Simulation summary

At the DFT (PBE) level, the Sn_Al defect (next to 2 As and 2 P) in Al3Ga3P5As (#1) (1/6 substitution) shows a lattice parameter a of 3.969 Å, a unit-cell parameter b of 6.833 Å, a cell parameter along the c axis of 10.44 Å, an average distance from the dopant site to its 4 nearest neighbors of 2.578 Å and a change in average atomic volume of 2.483 %.
At the DFT (r2SCAN) level, Cu2Sb-type diiron arsenide (100) (t_film = 5.5 Å) (remark: doubtful: it includes the strain energy of another functional's geometry) shows an E_surf of 1.18 J/m2.
Experiment gives MoTe2 (P63/mmc) an ionisation energy of 4.9 eV ((0001) face, photoemission). At the HSE06@PBE level, a sheet of 2H-molybdenum ditelluride (2 monolayers) shows an ionisation energy of 4.93 eV.
According to DFT (PBE), Ni2CoFe3 (110) (#47) (t_film = 4.1 Å) has a computed band gap of 0.00 eV.
According to PET-MAD-S 1.6 (machine-learned potential), orthorhombic barium chloride (001) (t_film = 4.7 Å) has an E_surf of 0.21 J/m2.
In the lab, ZnIn2Se4 (I-42m) shows a band gap of 1.82 eV (film, 293 K, optical absorption). At the PBE+D3(BJ) level, defect stannite zinc indium selenide shows a computed band gap of 0.84 eV.
According to revPBE+D3(BJ), ordered AlP0.5As0.5 (11-20) (#160) (t_film = 7.9 Å) has an ionisation energy of 5.46 eV.
According to DFT (PBEsol), the In_Al defect in B2 ruthenium aluminide (#221) (1/16 substitution) has a substitution energy E_sub of 1.89 eV.